{"compound": "Al2SiTe", "space_group": "I-42d", "method": "r2SCAN meta-GGA", "V/N [Å^3/atom]": 26.4}
{"compound": "Pt5Cu2Sn", "space_group": "Pbam", "method": "r2SCAN meta-GGA", "V/N [Å^3/atom]": 15.0}
{"compound": "AlB2-type TbB₂", "method": "r2SCAN meta-GGA", "V/N [Å^3/atom]": 12.3, "observed": "volume 12.20 Å³/atom (diffraction)"}
{"compound": "NaCrSe2", "space_group": "R-3m", "method": "r2SCAN meta-GGA", "V/N [Å^3/atom]": 20.7, "observed": "volume 20.34 Å³/atom (4 K, diffraction)"}